* Cu2Co3 (space group P3m1): DFT (r2SCAN) density of electronic states g(E) within roughly 0.2 eV on either side of the Fermi level 0.625 states/eV per atom, DOS spin polarization near E_F -56.33 %, maximum site-projected spin moment 1.951 Bohr magnetons
* NbNaO3 (space group R3c), ε_[0001] = +0.75%, uniaxial: SevenNet-0 (machine-learned potential) E_strain 0.301 meV/atom, σ (uniaxial, tension positive) 1.031 GPa
* rutile TiO2 (space group P42/mnm): LDA+U atomic volume 10.4 Å³ per atom [observed: volume = 10.39 Å³/atom (diffraction)]
* Al2NiRu (space group P4/mmm): RPBE bulk modulus B 168 GPa
* Co3RuSi8 (space group C2/m): GFN1-xTB (tight binding) atomic volume 14.4 Å³ per atom
* Ga4TeSe3 (space group P2/m), ε_biax = +3% in the (001) plane: r2SCAN+D3(BJ) atomic volume 27.1 Å³ per atom
* SnSiGe2 (space group R-3m): TPSS density of electronic states g(E) within roughly 0.2 eV on either side of the Fermi level 0.197 states/eV per atom
* InScO3 (space group R3c), at a pressure of 6 GPa: DFT (PBEsol) total (electronic + ionic) dielectric constant 15.2